DFT results

## AlZnPt2(100) surface (P21)
r2SCAN results
remark: on (100), C next to Pt, O to Al and Zn
r2SCAN activation energy for dissociation of adsorbed CO2: 0.61 eV
r2SCAN CO2(g) dissociative chemisorption barrier: 0.45 eV
r²SCAN transition state energy for dissociative chemisorption of CO2: 0.45 eV

## ordered Rb2Se0.5S2.5 (Pmc21)
r2SCAN+rVV10 results
total magnetic moment per atom: 0.00 Bohr magnetons per atom

## AlNdLi2O4 (I-42m)
HSE06 results
remark: 4f levels left out
calculated band gap: 6.36 eV

## Ag3Sn5P6 (I-42m), (101) surface
r2SCAN results
remark: may be polar
surface formation energy: 0.72 J/m2

## Sr3LiNH4 (I4/mcm)
r2SCAN results
atomic volume: 15.0 Å³ per atom

## Ta4Nb4NiBeSi2 (P4)
r2SCAN results
atomic volume: 15.7 Å³ per atom

## TaPa(001) surface (P4/nmm)
r2SCAN results
surface formation energy: 1.91 J/m2

## MoCd3N4 (I-42m)
HSE06 results
calculated direct band gap: 2.81 eV
calculated band-gap energy (incl. SOC): 2.19 eV

## Rb2VP2O8 (P-1)
r2SCAN+U results
heat of formation: -2.53 eV atom⁻¹

## D019 WIr3 (P63/mmc)
r2SCAN+rVV10 results
atomic volume: 14.3 Å³ per atom
measured: volume = 14.35 Å³/atom (diffraction)

## Al8C3N4 (Cm)
r2SCANh results
total magnetic moment per atom: 0.00 Bohr magnetons per atom

## Cu3OCl (Cmme)
r2SCAN+D4 results
bulk elastic modulus: 27 GPa